When K₃RbNi₂O₄ in Amm2 is calculated with PBE+U, the maximum local spin moment is 1.525 μ_B.
We ran r2SCAN+D3(BJ) on P(Se) in bismuth oxyselenide in I4/mmm (site fraction 1/5) and found that its maximum local spin moment is 0.480 μ_B.
When TiHfZrNbO₈ in Pmmm is calculated with revPBE, the maximum local spin moment is 0.275 μ_B.
When Ba₃TiFe₂O₉ in P-3m1 is calculated with LAK, the maximum local spin moment is 3.922 μ_B.
As measured, CuCl2 (C2/m) has an ordered moment of 0.5 μB (for Cu, at 2 K, by neutron diffraction, on a powder). We ran vdW-DF-cx on tolbachite (copper(II) chloride) (remark: doubtful) and found that its maximum local spin moment is 0.047 μ_B.
We ran PBE on Cd substituting for Al in a sheet of MgAl2H8 (1 in 8) and found that its maximum local spin moment is 0.303 μ_B.
When V(Cl) (q = 0) in CaFCl in P4/nmm ((001)-oriented, in-plane biaxial strain of +0.75%, supercell size 24 atoms) is calculated with r2SCAN, the maximum local spin moment is 0.064 μ_B.
We ran r2SCAN on a neutral Cl-on-Pt antisite in Cs2PtCl3F3 in Fmm2 (36-atom cell) (remark: doubtful: the cell's symmetry or starting geometry may have kept it from a lower structure) and found that its maximum local spin moment is 0.350 μ_B.
When scacchite (manganese(II) chloride) is calculated with r2SCAN (remark: not the ground state), the maximum local spin moment is 4.428 μ_B.
When V(Te) (q = 0) in Sn₂SeTe in R-3m (28 atoms per supercell) is calculated with PW91, the maximum local spin moment is 0.002 μ_B.
When the bcc iron (111) surface (5.6 Å thick film) is calculated with PBEsol, the maximum local spin moment is 2.824 μ_B.
We ran PBEsol on Co₂NiPtB₂ in Fmm2 and found that its maximum local spin moment is 0.719 μ_B and its energy of mixing ΔE_mix (reference states: CoNiB and CoPtB, both in space group Fmmm) is -31.19 meV/atom.